Calculated properties

We ran PET-OMat-S (machine-learned potential) on orthorhombic AlGaS₂ (Pnma) and found that its lowest zone-centre optic mode frequency (negative when imaginary) is 35.52 1/cm, its orientation-averaged phonon thermal conductivity at 300 K is 1.758 W m⁻¹ K⁻¹ and its isotropic average of the lattice thermal conductivity tensor at 300 K in the absence of isotopic disorder is 1.768 W m⁻¹ K⁻¹.
When trigonal NbS₃TeZr (P3m1) is calculated with rVV10, the lowest zone-centre optic mode frequency (negative when imaginary) is 20.65 1/cm.
When rhombohedral CGeV₂ (R3̄m) is calculated with GGA-PBEsol, the lowest zone-centre optic mode frequency (negative when imaginary) is 108.9 1/cm.
When rhombohedral GeLiP (R3m) is calculated with DFT-LDA, the lowest zone-centre optic mode frequency (negative when imaginary) is 174.6 1/cm.
When tetragonal Au₄Ti (I4/m) (uniaxial strain ∥ [100]: +1.5%, transverse dimensions constant) is calculated with MACE-MPA-0 (machine-learned potential), the lowest zone-centre optic mode frequency (negative when imaginary) is 53.96 1/cm.
When Ba2ZrPbO6 (I4/m) is calculated with PET-MAD-S 1.6 (machine-learned potential), the lowest zone-centre optic mode frequency (negative when imaginary) is -25.99 1/cm.
When CuGePS (R3m) is calculated with HSEsol, the lowest zone-centre optic mode frequency (negative when imaginary) is 76.70 1/cm.
When monoclinic Ag₃As₁₁ (Cm) (biaxially strained by +2% in the (001) plane, cell otherwise fixed) is calculated with HSE, the lowest zone-centre optic mode frequency (negative when imaginary) is 36.52 1/cm.
We ran GGA-PBEsol on trigonal MgSe₃Zn₂ (P31m) and found that its lowest zone-centre optic mode frequency (negative when imaginary) is 50.84 1/cm, its relative permittivity εr (electronic contribution, averaged over directions) is 6.359, its orientation-averaged phonon thermal conductivity at 300 K is 9.127 W m⁻¹ K⁻¹, its phonon thermal conductivity κph in the plane normal to c at 300 K is 9.053 W m⁻¹ K⁻¹, its lattice thermal conductivity κL along c at 300 K is 9.274 W m⁻¹ K⁻¹ and its isotropic average of the lattice thermal conductivity tensor at 300 K in the absence of isotopic disorder is 9.442 W m⁻¹ K⁻¹. Experiment gives MgSe3Zn2 (alloy, P63mc) a thermal conductivity of 2.287 W/(m K) (295 K, photopyroelectric calorimetry).
When monoclinic GaN₂Sc (Cm) is calculated with r²SCAN, the lowest zone-centre optic mode frequency (negative when imaginary) is 135.4 1/cm.
When AuPdAgIn (Pmmm) is calculated with r²SCAN, the lowest zone-centre optic mode frequency (negative when imaginary) is 75.36 1/cm.
When rhombohedral CrF₆Ni (R3̄) (lattice fixed to that of NiMoF₆) is calculated with r²SCAN, the lowest zone-centre optic mode frequency (negative when imaginary) is 109.7 1/cm.
When Heusler Co₂MnSi (Fm3̄m) is calculated with MACE-MPA-0 (machine-learned potential), the lowest zone-centre optic mode frequency (negative when imaginary) is 230.1 1/cm.
We ran r²SCAN on rhombohedral P₂PbRb₄ (R3̄m) and found that its lowest zone-centre optic mode frequency (negative when imaginary) is -168.0 1/cm.
We ran GGA-PBEsol on rhombohedral As₂Ga₄InSb₃ (R3m) (uniaxial strain ∥ [0001]: +1.5%, transverse dimensions constant) and found that its lowest zone-centre optic mode frequency (negative when imaginary) is 32.49 1/cm.
We ran MACE-MPA-0 (machine-learned potential) on Ca8LiPd3 (P422) and found that its lowest zone-centre optic mode frequency (negative when imaginary) is -39.36 1/cm.
We ran r2SCAN+D3(BJ) on monoclinic Br₂I₂Pt (P2/m) and found that its lowest zone-centre optic mode frequency (negative when imaginary) is 45.52 1/cm.
We ran GGA-PBEsol on Ni3SnN (Pm-3m) and found that its lowest zone-centre optic mode frequency (negative when imaginary) is -50.91 1/cm.
When HgZn5Se6 (C222) is calculated with Stillinger-Weber (force field), the lowest zone-centre optic mode frequency (negative when imaginary) is 69.33 1/cm.
When rhombohedral TlAsF₆ (thallium hexafluoroarsenate) (R3̄) is calculated with r²SCAN, the lowest zone-centre optic mode frequency (negative when imaginary) is 46.42 1/cm, the relative permittivity εr (electronic contribution, averaged over directions) is 2.368, the polarization-averaged long-wavelength refractive index is 1.539 and the ne − no is 0.022.
We ran HSE on tetragonal Au₂Cd₂La (I4/mmm) and found that its lowest zone-centre optic mode frequency (negative when imaginary) is 54.88 1/cm.
We ran r2SCAN+D4 on monoclinic SiO₂ (silica) (Cc) (+1.6% isotropic strain within the (010) plane) and found that its lowest zone-centre optic mode frequency (negative when imaginary) is 44.89 1/cm, its relative permittivity εr (electronic contribution, averaged over directions) is 2.138 and its polarization-averaged long-wavelength refractive index is 1.462. When unstrained SiO2 (amorphous) is measured, the electronic permittivity is 2.13 (293 K, square of refractive index). When unstrained SiO2 (tridymite, Cc) is measured, the refractive index is 1.47 (at 589 nm, average over directions).
We ran DFT-LDA on Be4SeTe3 (P-4m2) (at 6 GPa) and found that its lowest zone-centre optic mode frequency (negative when imaginary) is 77.93 1/cm.
We ran PET-OMat-S (machine-learned potential) on rhombohedral Mo₄Pt (R3̄m) and found that its lowest zone-centre optic mode frequency (negative when imaginary) is 94.65 1/cm.